Calculated properties

crystal  symmetry  case  experimental value  functional  calculated min. direct gap [eV]
tetragonal O2Ti  P4_2/nmc, no. 137  -  O2Ti (anatase, I41/amd): smallest direct gap = 3.5 eV  HSE03  3.790
YPb2NbO6  P4/mmm  -  -  DFT-HSE06  2.475
rhombohedral GaN2Sc  R-3m, no. 166  biaxial ε∥ = +1%, (10-10) plane  -  optB88-vdW  2.551
Al2Se2ClBr  Pmm2  -2.4% biaxial strain in the (001) plane  -  PBEsol+D3(BJ)  1.196
monoclinic O10Ta3V  Pm, no. 6  -  -  GLLB-SC  2.968
CaMgNH  I-4m2  -  -  WC  1.827
tetragonal LaNaO6Sn2  P4/mmm, no. 123  external pressure of 12 GPa  -  HSE06@PBE  4.436
rhombohedral CdO3Sn  R32, no. 155  -  CdO3Sn (Pnma): optical gap = 3.0 eV (at an unstated temperature)  DFT-PBEsol  0.640
Ba2ZrPbO6  I4/m  +0.8% biaxial strain in the (001) plane  -  HSE06@PBE  3.842
rhombohedral Ba2BiO6Ta  -  biaxial ε∥ = -1%, (0001) plane  Ba2BiO6Ta (R-3): band gap = 3.2 eV (film, 40 nm, optical absorption)  DFT-HSE06  3.713
tetragonal As2Ga5P2Sb  I-4m2, no. 119  biaxial ε∥ = +3.6%, (001) plane  -  PBE0  1.520
orthorhombic GeO6Si2  C222, no. 21  biaxial ε∥ = -1.6%, (001) plane  -  HSE06@PBE  6.435
Y3LuO6  R3  -  -  LAK  5.212
cubic CsPbBr3  Pm-3m  -  -  HSE06@PBE  2.112
InGaN2  P3m1  -  In0.5Ga0.5N (alloy, wurtzite, P63mc): band gap = 1.75 eV (film, 295 K, optical absorption)  PBE0  1.924
Cs2AgYF6  Fm-3m  on the lattice of Cs2NaYF6  -  DFT-PBEsol  3.468
rhombohedral GaN4ScY2  R3m, no. 160  -  -  DFT-PBE  1.375
Sn2S3Se  P3m1  +0.75% shear strain between [11-20] and [1-100]  -  DFT (LDA)  0.880
cubic perovskite BaO3Ti  -  biaxial ε∥ = +2.4%, (001) plane  unstrained BaO3Ti (Pm-3m): band gap = 3.41 eV (thermal gap from high-temperature equilibrium conductivity (above 600 C), conductivity minimum vs PO2)  DFT-r2SCAN  2.185
trigonal Mo3S5Se3W  P3m1, no. 156  +1.6% (0001) biaxial strain, out-of-plane dimension fixed  -  HSE06@PBE  1.815
monoclinic Si7Sn  Pm, no. 6  biaxial ε∥ = -1%, (001) plane  -  DFT-PBE  0.243
monoclinic CLi4O6Ti  C2, no. 5  biaxial ε∥ = -3%, (001) plane  -  MS2  4.765
monoclinic Ge2O8PbSi  C2, no. 5  -  -  DFT-PBE  1.709
monoclinic AuBr3Cs  C2/m, no. 12  in the RbAuBr3 lattice  unstrained AuBr3Cs (I4/mmm): band gap = 1.6 eV  DFT-HSE06  1.338
monoclinic O4SiTi  C2, no. 5  +2% (001) biaxial strain, out-of-plane dimension fixed  -  DFT-PBEsol  3.723
cubic Y2O3  Ia-3  -3% biaxial strain in the (001) plane  unstrained Y2O3 (Ia-3): band gap = 5.8 eV  DFT-PBE  4.274
orthorhombic O3SnZn  Pnma, no. 62  -  O3SnZn (R-3): optical gap = 3.7 eV (at an unstated temperature, by optical absorption)  DFT-r2SCAN  2.003
wurtzite AlN  P63mc  +1.6% uniaxial strain along [0001], other dimensions held  unstrained AlN (P63mc): band gap = 6.28 eV  GW (G0W0@PBE)  5.442
ZrTi3O8  P2  -  -  DFT (LDA)  2.629
stishovite (SiO2)  P42/mnm  -  optical gap = 8.75 eV (single crystal, 290 K, optical absorption threshold)  PBE0@PBE  7.901
trigonal CdPb2S2Se  P3m1, no. 156  -  -  DFT (LDA)  0.392
cubic diamond (C)  -  uniaxially strained by -1.5% along [110]  unstrained C (Fd-3m): smallest direct gap = 7.3 eV (ultraviolet reflectance with Kramers-Kronig analysis)  GW (G0W0@PBE)  7.057